Calculated properties

When neutral Va_{Nb} in NbWMo2 in P4/mmm (32 atoms/cell) is calculated with DFT-r2SCAN, the density of states N(E) averaged over approximately EF ± 0.4 eV is 0.621 states/eV per atom. When neutral Ga_{Zr} (site 1 of 2) in ordered Zr3Ga0.5Al0.5 in P-6m2 (48 atoms/cell) is calculated with DFT-HSE06, the density of states N(E) averaged over approximately EF ± 0.4 eV is 0.614 states/eV per atom. We ran DFT-HSE06 on Y_{Sc} in ScS in P63/mmc (on 1 of 18 sublattice sites) and found that its density of states N(E) averaged over approximately EF ± 0.4 eV is 0.415 states/eV per atom. We ran r²SCAN+rVV10 on Mg_{In} in Zr6CoIn2 in P-62m (x_Mg = 16.7%) and found that its density of states N(E) averaged over approximately EF ± 0.4 eV is 1.076 states/eV per atom. When Li_{Ga} in ZrAuGa2 in P4/mmm (on 1 of 16 sublattice sites) is calculated with DFT-HSE06, the density of states N(E) averaged over approximately EF ± 0.4 eV is 0.345 states/eV per atom. When neutral Va_{Zn} (6-fold site) in Sr3Zn8Ga3 in P-1 (28 atoms/cell) is calculated with DFT-PBEsol, the density of states N(E) averaged over approximately EF ± 0.4 eV is 0.436 states/eV per atom. When W3VS6Se2 in Imm2 is calculated with GFN1-xTB (tight binding) (remark: doubtful: it relaxed to a cell whose proportions differ from the given one's by over 8%), the density of states N(E) averaged over approximately EF ± 0.4 eV is 0.477 states/eV per atom. When YRu2Zn2C in P4/mmm is calculated with BLYP, the density of states N(E) averaged over approximately EF ± 0.4 eV is 0.487 states/eV per atom. We ran DFT-HSE06 on Ca8Bi5S in I-4 and found that its density of states N(E) averaged over approximately EF ± 0.4 eV is 0.358 states/eV per atom. When Fe3Ge in Pm-3m is calculated with DFT-r2SCAN, the density of states N(E) averaged over approximately EF ± 0.4 eV is 0.539 states/eV per atom, the spin polarization near the Fermi level is -4.32 % and the largest single-site spin moment (m_max) is 2.543 Bohr magnetons. In the lab, Fe3Ge (Pm-3m) shows an ordered moment of 2.2 μB (for Fe, by magnetisation measurements). We ran DFT-PBEsol on vanadium on a lattice site in Cr in Im-3m (on 1 of 32 sublattice sites) and found that its density of states N(E) averaged over approximately EF ± 0.4 eV is 0.743 states/eV per atom. When Ta_{Ti} (site 1 of 3) in Ti10Ga6C in P-31m (x_Ta = 5%) is calculated with DFT-HSE06, the density of states N(E) averaged over approximately EF ± 0.4 eV is 0.580 states/eV per atom. We ran r²SCAN+SOC on a neutral Pt-on-Ge antisite (site 3 of 3) in Ca2Pt3AlGe4 in P-4m2 (30-atom cell) and found that its density of states N(E) averaged over approximately EF ± 0.4 eV is 0.409 states/eV per atom. We ran HSE12s on neutral Va_{Ni} in PdNi3GeSi3 in R3 (32 atoms/cell) (remark: doubtful: the average over energy may be far from the value at the Fermi level itself, and can even change the other way) and found that its density of states N(E) averaged over approximately EF ± 0.4 eV is 0.267 states/eV per atom. We ran DFT-r2SCAN on neutral Va_{Ga} (site 2 of 3) in Sr2Au3Ga4Bi in P-4m2 (30 atoms/cell) and found that its density of states N(E) averaged over approximately EF ± 0.4 eV is 0.397 states/eV per atom. When Y5ScRh3Pd3 in Imm2 is calculated with DFT-HSE06, the density of states N(E) averaged over approximately EF ± 0.4 eV is 0.448 states/eV per atom and the ΔH_mix relative to Sc2RhPd (Fm-3m) and Y2RhPd (Fm-3m) is 14.65 meV atom⁻¹. When layered perovskite Sr2RuO4 in I4/mmm is calculated with N12, the density of states N(E) averaged over approximately EF ± 0.4 eV is 0.499 states/eV per atom. When Y2Pt3AuAl4 in P-4m2 is calculated with DFT-PBEsol, the density of states N(E) averaged over approximately EF ± 0.4 eV is 0.593 states/eV per atom. We ran AM05 on YPd6Bi in P4/mmm and found that its density of states N(E) averaged over approximately EF ± 0.4 eV is 0.432 states/eV per atom. We ran DFT (LDA) on Ni3Ag3Au2In16 in I222 and found that its density of states N(E) averaged over approximately EF ± 0.4 eV is 0.431 states/eV per atom. We ran DFT-r2SCAN on a neutral Al interstitial in La2Ir3CuAl4 in C222 (30-atom cell) and found that its density of states N(E) averaged over approximately EF ± 0.4 eV is 0.586 states/eV per atom. When Nb_{Zr} in ScZrBi in I4/mmm (on 1 of 10 sublattice sites) is calculated with DFT-PBEsol, the density of states N(E) averaged over approximately EF ± 0.4 eV is 0.912 states/eV per atom. When Mg_{Cu} in L12 AuCu3 (x_Mg = 8.33%) is calculated with HISS, the density of states N(E) averaged over approximately EF ± 0.4 eV is 0.214 states/eV per atom. When Bi substituting for Se (next to 3 Zr) in ZrPtSe2Te2 in P3m1 (1 in 8) is calculated with DFT (LDA), the density of states N(E) averaged over approximately EF ± 0.4 eV is 0.264 states/eV per atom.